DFT-HSE06 run on MgAg2SiS4 (space group I-42m) finished: electron band mass = 0.25 m_0
PET-OMat-S (machine-learned potential) run on MnFeAl (space group P4/nmm, no. 129) finished: Voigt–Reuss–Hill shear modulus = 96.02 GPa, Young's modulus (Voigt–Reuss–Hill average) = 241.2 GPa, stiffness matrix element C11 = 246.4 GPa, stiffness matrix element C12 = 94.96 GPa, stiffness matrix element C13 = 141.7 GPa, stiffness matrix element C33 = 238.1 GPa
DFT-HSE06 run on PbSn5Te6 (space group C2/m, no. 12) finished: computed min. direct gap = 0.412 eV
DFT-PBEsol run on BaSrPt (110) (space group F-43m, no. 216), 10.5 Å slab finished: WF = 2.39 eV
SG4 run on Ag8Al (001) (space group I4/mmm, no. 139), 4.1 Å slab finished: computed energy gap = 0.00 eV
PET-OMat-S (machine-learned potential) run on Mg6Si2N (space group Fm-3m, no. 225) finished: Voigt–Reuss–Hill shear modulus = 37.85 GPa, Young's modulus (Voigt–Reuss–Hill average) = 93.92 GPa, stiffness matrix element C11 = 106.3 GPa, stiffness matrix element C12 = 37.36 GPa, stiffness matrix element C44 = 40.28 GPa, ν_H = 0.241
DFT (LDA) run on HfNi2Si2 (space group I4/mmm, no. 139), Ni-site Al, sublattice concentration 1/10 (remark: doubtful: it includes the strain energy of another functional's geometry) finished: substitution energy = 1.09 eV
DFT-r2SCAN run on Ti4SiC2As (11-20) (space group P-6m2, no. 187), 6.2 Å slab finished: WF = 3.47 eV
HISS run on CaIrGa4 (001) (space group Pmma, no. 51), 20.7 Å slab (remark: doubtful: it includes the strain energy of another functional's geometry) finished: surface energy γ = 1.15 J/m²
r²SCAN+D3(BJ)-ATM run on B20 PdGa (remark: doubtful: it includes the strain energy of another functional's geometry) finished: formation energy per atom = -0.67 eV/atom [lab value: formation enthalpy = -143.2 kJ/mol (powder, direct synthesis calorimetry)]
DFT-HSE06 run on PdIn (100) (space group C2/m, no. 12), 12.2 Å slab finished: computed energy gap = 0.00 eV [lab value: bulk PdIn (B2, Pm-3m): band gap = 0 eV (a metal, no gap)]
AM05 run on FeTi2O5 (space group P-1, no. 2), O-site S (next to 2 Fe and 2 Ti), sublattice concentration 1/20 (remark: doubtful: it includes the strain energy of another functional's geometry) finished: substitution energy = 3.42 eV
DFT-HSE06 run on Ra2GeO4 (100) (space group I4/mmm, no. 139), 10.1 Å slab finished: electron affinity (EA) = 1.83 eV
r²SCAN+D3(BJ) run on 1T-VSe2, vanadium-site La, sublattice concentration 1/9 finished: unit-cell parameter a = 3.540 Å, c-axis length = 5.934 Å, doped-site bond distance d_avg, averaged over the 6 nearest neighbours = 2.874 Å, change in average atomic volume = 5.804 %
DFT-PBEsol run on NpAl2 (space group Fd-3m, no. 227), neutral Np vacancy, 24-atom host supercell finished: DOS within ~0.4 eV of E_F = 1.790 states/eV per atom, spin polarization near the Fermi level = 68.96 %, net spin magnetisation per cell = 29.04 Bohr magnetons, maximum atom-resolved spin moment = 3.683 Bohr magnetons
DFT-r2SCAN run on PdAu3 (space group P63/mmc), (0001) surface, 9.4 Å film (remark: doubtful) finished: WF = 5.22 eV
DFT-r2SCAN run on MgAg6Al (space group P4/mmm, no. 123) finished: unit-cell parameter a = 5.728 Å, c-axis length = 4.155 Å
DFT-PBEsol run on Sn3Ge4Si5 (space group Pm, no. 6), Ge-site As (next to 2 Ge and 2 Si), sublattice concentration 1/8 finished: substitution energy = 0.37 eV
DFT-r2SCAN run on CsSr2O6I (space group R3, no. 146) (remark: doubtful: two programs disagree under PBEsol) finished: average nearest-neighbour interatomic distance = 2.094 Å
DFT-PBEsol run on Mo3Si4Ge2 (space group C2) finished: optical reflectance for 589 nm light = 51.03 %, real refractive index (589 nm) = 4.640, optical extinction coefficient at a wavelength of 589 nm = 2.468, real refractive index (193 nm) = 2.115, optical extinction coefficient at a wavelength of 193 nm = 3.523
DFT-PBEsol run on HfO2 (space group C2/m), (100) surface, 10.3 Å film finished: electron affinity (EA) = 2.94 eV [lab value: HfO2 (phase not stated): electron affinity = 2.5 eV]
HSE03 run on CsVCl6 (space group C2/m, no. 12) finished: computed energy gap = 1.82 eV
DFT-r2SCAN run on Ag2CuSbSe4 (100) (space group I-42m, no. 121), 5.7 Å slab finished: DOS within ~0.2 eV of E_F = 0.487 states/eV per atom
HSE03 run on KIn5S8 (space group C2/m, no. 12) finished: computed max. energy gap near E_F = 2.222 eV, computed ε(lowest unoccupied) − ε(highest occupied) = 2.222 eV